Calculated properties

crystal & symmetry & case & theory & remark & result & observed \\
\hline
Eu$_2$SeTe & No. 166 & - & DFT (PBE) & - & magnetization M 3.5 μB/atom & - \\
Cd₃SSeTe & P3m1, no. 156 & - & DFT (PBE) & - & cell volume per atom 31 A^3/atom & - \\
zinc-blende GeSn & - & - & DFT (PBEsol) & - & cell volume per atom 29 A^3/atom & - \\
wurtzite AsIn & No. 186 & +2.25% shear strain between [1-100] and [11-20] & DFT-LDA & - & total energy per atom referenced to zero strain 1.081 meV atom⁻¹; shear stress 0.589 GPa & - \\
AgCuPd$_2$ & No. 225 & - & EAM (force field) & - & elastic tensor component C$_{11}$ 128.4 GPa; elastic tensor component C$_{12}$ 149.7 GPa; elastic tensor component C$_{44}$ 65.97 GPa & - \\
Co$_2$Ni$_2$Pd & No. 166 & - & DFT (PBEsol) & - & cell volume per atom 11 A^3/atom & - \\
Pt$_2$S$_7$TeV$_2$ & No. 156 & - & PBE+D3(BJ) & - & density of electronic states g(E) within roughly 0.4 eV on either side of the Fermi level 0.583 states/eV per atom; spin polarization near E$_F$ -14.37 %; largest local spin magnetic moment μ$_{spin}$ 0.575 Bohr magnetons & - \\
Cl$_6$HfMo & No. 149 & at 3 GPa & DFT (PBE) & - & magnetization M 0.2 μB/atom & - \\
trigonal Te & - & - & PBE+D3 & without LO-TO splitting & maximum zone-center phonon frequency (no LO-TO splitting) 130 cm-1 & highest zone-centre phonon = 142 cm⁻¹ (crystalline tellurium, Raman scattering) \\
CdZnO2 & P3m1 & - & DFT (PBE) & - & total energy with respect to the R3m structure -6.19 meV atom⁻¹; arithmetic mean of the Voigt and Reuss shear moduli 15.79 GPa; E$_{VRH}$ 45.24 GPa; Poisson's ratio (Hill) 0.432; longitudinal sound velocity v$_l$ (polycrystalline) 4.664 km/s; transverse elastic wave velocity in the polycrystal 1.613 km/s & - \\
rutile FeF2 & P42/mnm & - & SevenNet-0 (machine-learned potential) & - & cell volume per atom 13 A^3/atom & volume = 12.17 Å³/atom (diffraction) \\
AlB$_5$N$_6$ & No. 189 & at 0.5 GPa & GFN1-xTB (tight binding) & - & harmonic average of the effective mass of holes over crystal directions 1.426 m_0 & - \\
Co$_2$Ga$_9$K & No. 191 & - & optB88-vdW & - & heat of formation -0.2 eV/atom & - \\
Hf$_3$N$_6$Nb$_2$Ti & No. 12 & +3% uniaxial strain along [001], other dimensions held & DFT (r2SCAN) & - & average nearest-neighbor distance ⟨d$_{NN}$⟩ 2.195 Å; shortest center-to-vertex distance in the Hf coordination polyhedron 2.170 Å; distance from Hf to its farthest first-shell neighbor 2.269 Å & - \\
cubic O$_3$SrTi & - & - & DFT (r2SCAN) & - & calculated minimum direct band gap 2.670 eV & smallest direct gap = 3.75 eV (perovskite, ellipsometry) \\
HfSi & No. 65 & - & DFT (PBE) & - & calculated band-gap energy 0.0 eV & - \\
NiAgIn & P63/mmc & - & DFT (PBE) & - & heat of formation 0.1 eV/atom & - \\
rock-salt KBr & Fm-3m & at 1 GPa & DFT (r2SCAN) & - & a-axis length 6.490 Å; density ρ 2.892 g/cm³; average nearest-neighbor distance ⟨d$_{NN}$⟩ 3.245 Å; shortest center-to-vertex distance in the K coordination polyhedron 3.245 Å; distance from K to its farthest first-shell neighbor 3.245 Å; relative change in volume ΔV/V$_0$ -5.279 % & KBr (Fm-3m) at ambient pressure: density = 2.7 g/cm³ (298 K); KBr (NaCl type, Fm-3m) at ambient pressure: a = 6.6 Å (298 K) \\
CaFe$_2$HfO$_6$ & No. 155 & - & MACE-MPA-0 (machine-learned potential) & - & lowest optical phonon frequency at Γ (imaginary shown as negative) -206.1 cm-1 & - \\
CaKO$_6$TaZr & No. 216 & - & SevenNet-l3i5 (machine-learned potential) & - & lowest optical phonon frequency at Γ (imaginary shown as negative) -164.3 cm-1 & - \\
Ag5As & R32 & - & DFT (PBEsol) & - & density ρ 10.01 g/cm³; average nearest-neighbor distance ⟨d$_{NN}$⟩ 2.856 Å; a-axis length 5.035 Å; length of lattice vector c 13.92 Å; average of the 12 shortest interatomic distances from the Ag site 2.885 Å & - \\
Na6SbBi & P-6m2 & - & DFT (r2SCAN) & - & heat of formation -0.5 eV/atom & - \\
α-Ge$_3$N$_4$ & - & - & DFT (PBEsol) & - & cell volume per atom 12 A^3/atom & - \\
NbTe$_4$W & No. 187 & -3% biaxial strain in the (0001) plane & rev-vdW-DF2 & - & ε$_{zz}$ (z normal to the (0001) plane) 2.162 % & - \\
bcc Ti & - & - & DFT (PBE) & doubtful: the cell is unstable against strain in DFT & elastic tensor component C$_{11}$ 90.77 GPa; elastic tensor component C$_{12}$ 113.3 GPa; elastic tensor component C$_{44}$ 39.28 GPa & - \\
Ba$_3$Bi$_2$O$_6$ & No. 139 & - & DFT (PBE) & - & calculated minimum direct band gap 0.963 eV & - \\
MoNaS₃ & Pm3̄m & at 6 GPa & MACE-MPA-0 (machine-learned potential) & without LO-TO splitting & maximum zone-center phonon frequency (no LO-TO splitting) 400 cm-1 & - \\
Zr5Al2C3 & R-3m & +1% biaxial strain in the (0001) plane, other dimensions held & DFT (PBEsol) & - & density of electronic states g(E) within roughly 0.2 eV on either side of the Fermi level 0.286 states/eV per atom; total energy per atom referenced to zero strain 3.773 meV atom⁻¹; mean in-plane stress σ$_∥$ (positive = tensile) 3.635 GPa & - \\
beta-brass (CuZn) & No. 221 & - & DFT (PBE) & - & density of electronic states g(E) within roughly 0.2 eV on either side of the Fermi level 0.252 states/eV per atom; average electron speed at the Fermi level 13.40 10⁵ m/s & - \\
W2CoAsP2 & C2/m & - & DFT (PBE) & - & heat of formation -0.2 eV/atom & - \\
ZnGa2 & Fm-3m & - & DFT (PBEsol) & - & density of electronic states g(E) within roughly 0.2 eV on either side of the Fermi level 0.333 states/eV per atom; average electron speed at the Fermi level 13.20 10⁵ m/s & - \\
Pt & - & - & optB88-vdW & - & cell volume per atom 16 A^3/atom & volume = 15.08 Å³/atom (diffraction) \\